Simulation summary

Calculations on TiTaNbCo9 in P4mm (+2.4% biaxial strain in the (001) plane) with PET-OMAD-S (machine-learned potential) yield a cell volume per atom of 12 Å³ per atom.

In experiments on unstrained PbS (Fm-3m), the highest zone-centre phonon is 65.04 cm⁻¹ (300 K, zone-centre TO phonon). Calculations on galena (PbS) in Fm-3m (+2.4% uniaxial strain along [001], other dimensions held) with PBEsol (remark: without LO-TO splitting) yield a highest phonon wavenumber at q = 0 (without LO–TO splitting) of 75 1/cm.

With PBE, we obtain for AuAg2Sn3 in Cmmm, orthorhombic a density of states N(E) averaged over approximately EF ± 0.2 eV of 0.376 states/eV per atom.

With PET-MAD-S 1.6 (machine-learned potential), we obtain for cubic perovskite PbHfO3 (relaxed from Pmmm) a total-energy difference E − E_Pm-3m of 0.00 meV per atom.

With PBE, we obtain for V2NbTa2C5 in Imm2, orthorhombic (lattice parameters set to Ti2NbTa2C5 values) a density of states N(E) averaged over approximately EF ± 0.2 eV of 0.482 states/eV per atom.

With PBE, we obtain for Fe2PtNi in P2/m, monoclinic (uniaxial [010] strain of -1.5%) a density of states N(E) averaged over approximately EF ± 0.2 eV of 0.854 states/eV per atom, a spin polarization around the Fermi energy of -54.88 %, a maximum atom-resolved spin moment of 2.839 Bohr magnetons, an elastic strain energy of 1.948 meV per atom and an axial stress under uniaxial loading (tensile positive) of -3.770 GPa.

Calculations on SrTi2HfO6 in P4/mmm with PBEsol yield a density of states N(E) averaged over approximately EF ± 0.2 eV of 0.450 states/eV per atom, a shear modulus (VRH average) of 65.93 GPa, a polycrystalline Young's modulus (Hill) of 177.8 GPa, a C11 of 346.9 GPa, a C12 of 115.7 GPa and a C13 of 113.3 GPa.

Calculations on PdAu3 in P-6m2 with CHGNet 0.3.0 (machine-learned potential) yield a bulk modulus of 117 GPa.

With PBEsol, we obtain for CoAgGe2 in Pmn21 a density of states N(E) averaged over approximately EF ± 0.2 eV of 0.522 states/eV per atom.

Calculations on AlYO3 in P3m1, trigonal (at a pressure of 2 GPa) with PET-OMAD-S+D3(BJ) (machine-learned potential) yield a lowest ω_opt(Γ) (< 0 if imaginary) of 149.9 1/cm.

Experimentally, HgS (P3221) has a volume of 23.55 Å³/atom (diffraction). With PBE, we obtain for HgS in P3221, trigonal a cell volume per atom of 28 Å³ per atom.

Calculations on NbSiC2 in P3m1, trigonal (uniaxial [1-100] strain of -1.5%) with CHGNet 0.3.0 (machine-learned potential) yield an elastic strain energy of 0.031 meV per atom and an axial stress under uniaxial loading (tensile positive) of -1.512 GPa.

Calculations on a freestanding sheet of Sn2BiPCl2 with PBEsol+D3(BJ) (remark: doubtful) yield a CBM depth below vacuum of 4.2 eV.

With PET-OMAD-S (machine-learned potential), we obtain for Li3Zr2Ir3B in R3m, rhombohedral a C44 of 36.94 GPa.

With r²SCAN, we obtain for V7PbO12 in C2/m, monoclinic a net spin moment of 0.1 μB/atom.

Calculations on GdFe4B in P6/mmm with PBE+U yield a cell volume per atom of 13 Å³ per atom.